Calculated properties

formula; space group; system; theory; remark; volume [Å^3/atom]; lab value
Pd3Ti; Pmmn; -; MEAM (force field); -; 14.9; Pd3Ti (Pm-3m): volume = 13.94 Å³/atom (diffraction)
PtCo6Ge4; P3m1; -3% (0001) biaxial strain; HSE06 hybrid DFT; doubtful: the cell isn't fully relaxed; 13.6; -
BiLu2O2; I4/mmm; at 4 GPa; r2SCAN meta-GGA; -; 18.3; -
TiNi4Al3; I4/mmm; -; MACE-MPA-0 (machine-learned potential); -; 12.4; -
La4SbP2Se; P2/m; -; PET-OMAD-S (machine-learned potential); -; 28.8; -
Tl2SrAs2; R-3m; -; WC; -; 29.4; -
BiCu2AgSe4; I-42m; -; DFT-LDA; -; 23.8; -
AuZrF6; Fm-3m; -; SevenNet-l3i5 (machine-learned potential); -; 20.3; -